With PBEsol+U, we obtain for VCs3O2S2 (space group Imm2) a calculated band-gap energy of 2.47 eV.
Calculations on the AlGa3N4 (11-20) surface (space group R3m) (4.7 Å thick film) with LDA yield a calculated band-gap energy of 1.27 eV. Experiment gives Al0.25Ga0.75N (alloy) an optical gap of 4.2 eV (film, nanostructure, 10 K, approximate absorption edge, waveguide layer in GaN quantum dot heterostructure, photoluminescence excitation).
Calculations on the (11-20) surface of Hf2CSb (space group P63/mmc) (5.1 Å film) with HSE06 yield a calculated band-gap energy of 0.00 eV.
With r²SCAN, we obtain for a thin film exposing the (010) face of Pt5Cr (thickness of about 12 Å, with substitution of the outermost Pt by Ni) a calculated band-gap energy of 0.00 eV.
Calculations on ULi2Br6 (space group C2/m) with HSE06 yield a calculated band-gap energy of 2.92 eV.
Calculations on the (100) surface of Np2Ni2In (space group P4/mbm) (10.5 Å film) with LDA+SOC (remark: not the ground state) yield a calculated band-gap energy of 0.00 eV.
With HSE06, we obtain for the (100) surface of Sr5CaZn6 (space group Cmmm) (8.0 Å film) a calculated band-gap energy of 0.00 eV.
Calculations on the RuV3 (001) surface (space group Cmcm) (6.3 Å thick film) with vdW-DF3-opt1 yield a calculated band-gap energy of 0.00 eV.
Calculations on the K2NiF4-type CrSr2O4 (001) surface (12.6 Å thick film) with r²SCAN yield a calculated band-gap energy of 0.00 eV. Measurements on CrSr2O4 (I4/mmm) find a band gap of 0.3 eV (film, in-plane optical conductivity).
With HSE06, we obtain for Ag3Br2Cl2 (space group P-1) a calculated band-gap energy of 0.00 eV.
With r2SCAN+rVV10, we obtain for the LaBaSi2 (100) surface (space group Cmcm) (6.8 Å thick film) a calculated band-gap energy of 0.00 eV.
Calculations on ZrMgLi2Se4 (space group P2/m) with r²SCAN yield a calculated band-gap energy of 0.89 eV.
Calculations on the (100) surface of Ga2Al3Sb5 (space group I-4m2) (8.7 Å film) with PBEsol yield a calculated band-gap energy of 0.61 eV.
With PBEsol+DMFT, we obtain for the Ni2Co (001) surface (space group I41/amd) (5.2 Å thick film) a calculated band-gap energy of 0.00 eV.
With HSE06, we obtain for CrP4 (space group C2/c) (remark: doubtful) a calculated band-gap energy of 0.59 eV.
Calculations on the Al2Ru3Ta (110) surface (space group P4/mmm) (6.5 Å thick film) with HISS+SOC yield a calculated band-gap energy of 0.00 eV.